First-principles data

1. RuGa2 (space group Fddd): PBE+D3 unit-cell parameter a 4.728 angstrom, lattice parameter b 8.153 angstrom, c-axis length 8.697 angstrom; vs lab value: a = 8.19, c = 8.712 Å (orthorhombic TiSi2 type, ceramic, powder XRD, on the paper's own axes)
2. orthorhombic CaN<sub>2</sub>Si: revTPSS unit-cell parameter a 5.110 angstrom, lattice parameter b 10.183 angstrom, c-axis length 14.900 angstrom; vs lab value: a = 5.123, b = 10.207, c = 14.823 Å (150 K, diffraction, on the paper's own axes)
3. W5B21 (space group P63/m): DFT-HSE06 unit-cell parameter a 8.947 angstrom, c-axis length 6.323 angstrom
4. rhombohedral Bi<sub>2</sub>Te<sub>3</sub>: r²SCAN0 unit-cell parameter a 4.380 angstrom, c-axis length 32.559 angstrom; vs lab value: a = 4.38, c = 30.45 Å (tetradymite, 298 K)
5. 1T-ZrS2 (space group P-3m1): OFR2 unit-cell parameter a 3.658 angstrom, c-axis length 5.976 angstrom; vs lab value: a = 3.662, c = 5.813 Å (octahedral coordination)
6. TiRh3 (space group Pm-3m): vdW-DF3-opt2 unit-cell parameter a 3.822 angstrom; vs lab value: a = 3.823 Å (L1_2)
7. lacunar spinel GaSe<sub>8</sub>V<sub>4</sub> (space group F-43m, No. 216): rev-vdW-DF2 unit-cell parameter a 10.158 angstrom; vs lab value: a = 10.135 Å (diffraction)
8. FeKO<sub>2</sub> (space group Pbca, No. 61): r²SCAN+D3 unit-cell parameter a 5.526 angstrom, lattice parameter b 11.102 angstrom, c-axis length 15.870 angstrom; vs lab value: a = 5.6, b = 11.26, c = 15.941 Å (320 K, neutron powder diffraction, on the paper's own axes)
9. perovskite O<sub>3</sub>TiY (space group Pnma, No. 62): DFT-PBE unit-cell parameter a 5.703 angstrom, lattice parameter b 7.681 angstrom, c-axis length 5.331 angstrom; vs lab value: a = 5.692, b = 7.623, c = 5.343 Å (290 K, X-ray diffraction, on the paper's own axes)
10. rock-salt CsF (space group Fm-3m): DFT-PBE unit-cell parameter a 6.119 angstrom; vs lab value: a = 6.01 Å (cF8)
11. beta-O<sub>2</sub>Pb: LAK unit-cell parameter a 5.038 angstrom, c-axis length 3.451 angstrom; vs lab value: a = 4.96 Å (tP6)
12. Cd2SiO4 (space group Fddd): DFT (LDA) unit-cell parameter a 5.930 angstrom, lattice parameter b 9.684 angstrom, c-axis length 11.702 angstrom; vs lab value: a = 6.011 Å (single crystal, single-crystal X-ray diffraction, on the paper's own axes)